Computed values

Calculations on Ag2Cu3Ge (space group R-3m) with SG4 yield a formation energy of -0.03 eV/atom.
Calculations on MgSbS (space group Pmn2₁, orthorhombic) with HSE yield a density of states within about 0.2 eV of the Fermi level of 0.218 states/eV per atom.
Calculations on chlorine (space group Cmce, orthorhombic) with optB86b-vdW yield a calculated band gap of 2.18 eV.
Calculations on Ag4Au2TaNbSe4S4 (space group Pmm2) with PET-MAD-S 1.6 (machine-learned potential) yield a transverse speed of sound in a polycrystal of 1.532 km/s and an elastic Debye temperature of 166.8 K.
With r²SCAN+D4, we obtain for ordered Mg₀.₄Cd₀.₂Zn₀.₄S (space group I-4m2, tetragonal) (+1.5% equibiaxial strain in (001)) a calculated band gap of 2.75 eV.
Calculations on Cd₄Zn₂Se₅Te (space group P3m1, trigonal) (at 1 GPa) with N12 yield a calculated band gap of 0.00 eV.
Calculations on ordered Ga₀.₅Al₁.₅NAs (space group P3m1, trigonal) with r²SCAN+SOC yield a formation energy of -0.47 eV/atom.
With r²SCANh, we obtain for AgHg₂InS₄ (space group I-42m, tetragonal) (under uniaxial strain of +2% in the [001] direction) a calculated smallest direct gap of 0.868 eV, an energy relative to the unstrained cell of 0.772 meV/atom and a uniaxial stress, positive in tension of 0.506 GPa.
Calculations on ordered Sc₀.₅Al₀.₅N (space group P-4m2, tetragonal) (+2% equibiaxial strain in (001)) with PET-OMat-S+D3(BJ) (machine-learned potential) yield a mean lattice thermal conductivity at 300 K of 79.62 W/(m K), a lattice thermal conductivity across the c axis at 300 K of 91.74 W/(m K), a lattice thermal conductivity along the c axis at 300 K of 55.39 W/(m K) and a mean lattice thermal conductivity at 300 K with a single isotope of each element of 79.68 W/(m K).
With rSCAN, we obtain for Mg₃Al (space group Pm-3m, cubic) (remark: doubtful) a mean Fermi velocity of 10.31 10⁵ m/s.
With HISS, we obtain for gamma-magnesium orthogermanate (under uniaxial strain of -1.5% in the [001] direction) a volume of 9.8 Å³/atom. Experimentally, unstrained Mg2GeO4 (Fd-3m) has a volume of 10.01 Å³/atom (diffraction).
Calculations on Lu₂CuAu (space group Fm-3m, cubic) with r²SCAN+SOC yield a density of states within about 0.2 eV of the Fermi level of 0.462 states/eV per atom.
Calculations on SrOs2O6 (space group P-31m) (+1% biaxial strain in the (0001) plane) with SevenNet-l3i5 (machine-learned potential) yield a lowest optical phonon at the zone centre (negative if imaginary) of 99.55 cm⁻¹.
With LAK, we obtain for Ca5B3O9F (space group Cm) (at 2 GPa) a calculated smallest direct gap of 4.940 eV.
With r²SCAN+SOC, we obtain for InAl4SbP4 (space group Cm) a volume of 23.1 Å³/atom.
With PET-OMat-S (machine-learned potential), we obtain for MgZnSi2As4 (space group Pc) (remark: without LO-TO splitting) a highest zone-center phonon of 391 cm-1.
With r²SCAN, we obtain for tantala (space group Cmmm, orthorhombic) (shear strain of +3% between the [001] and [100] directions) an energy relative to the unstrained cell of 2.618 meV/atom and a shear stress of 2.029 GPa.
With GGA-PBEsol, we obtain for Ga2Al2NSb3 (space group Cm) a density of states within about 0.2 eV of the Fermi level of 0.149 states/eV per atom.
Calculations on ordered Hf₀.₅Zr₀.₅Co₂ (space group F-43m, cubic) with DFT-LDA yield a lowest optical phonon at the zone centre (negative if imaginary) of 103.9 cm⁻¹.
With r²SCAN, we obtain for chalcopyrite silver aluminium selenide (space group I-42d, tetragonal) (under uniaxial strain of +2% in the [001] direction) a static dielectric constant of 8.5.
With HSE, we obtain for ordered Cu₂HgSi₀.₅Ge₀.₅S₄ (space group Pm, monoclinic) a volume of 19.9 Å³/atom.
Calculations on LiHg2BSe4 (space group I-4) with MACE-MPA-0 (machine-learned potential) yield a formation energy of -0.36 eV/atom.
With rVV10, we obtain for GeSbTe₃ (space group R3m, rhombohedral) a lattice constant a of 4.213 Å, a lattice constant c of 31.04 Å, a density of 6.026 g/cm³ and a mean distance to the nearest neighbour of 2.995 Å.
With WC, we obtain for TaAgGe2 (space group P4/nmm) a formation energy of -0.09 eV/atom.